CuTiW in P4/nmm
functional: DFT-PBEsol
shear modulus μ: 92 GPa
tensile modulus: 239 GPa

thortveitite (O7Sc2Si2), temperature: 300
functional: DFT-r2SCAN
c-axis phonon thermal conductivity κph at T = 300 K (Boltzmann transport equation, r²SCAN meta-GGA): 10.42 W/(m·K)
expt.: thermal conductivity 9.3 W/(m K) (polycrystal, 295 K, steady-state thermoreflectance)

WZ InP
functional: AMSET without the carriers' screening of phonons (r2SCAN's bands fitted to HSE06's, with spin-orbit coupling)
POP share of the total hole scattering rate at 600 K (pure crystal): 94 %
p-type power factor anisotropy at 600 K (AMSET, best-axis peak over worst-axis value at the same doping): 1.1
maximum p-type power factor along the best axis at 600 K from AMSET: 26.9 μW/(cm K²)
AMSET-predicted p-type electrical conductivity at a carrier density of 10¹⁹ cm⁻³ and T = 600 K: 45 S/cm
hole mobility at p = 10¹⁹ cm⁻³ and 600 K (AMSET): 28 cm²/Vs

Hg2SeTe in P-4m2
functional: r2SCAN+rVV10
ΔHf: -0.18 eV per atom